crystal  space group  case  method  result  experiment
orthorhombic Ge2CSe6  C222, #21  at 3 GPa  LDA  mean atomic volume 27.6 Å3/atom  -
Sc4InN5  R-3m  -  LDA  hole conductivity effective mass (directional harmonic mean) 0.383 mₑ  -
Al3As2Sb  P3m1  +1.5% uniaxial strain along [1-100]  GGA-PBEsol  mean atomic volume 25.1 Å3/atom  -
hexagonal RhSe2  P6_3/mmc, #194  -  PBE+D3(BJ)  mean atomic volume 19.5 Å3/atom  RhSe2 (Pa-3): volume = 17.84 Å³/atom (diffraction)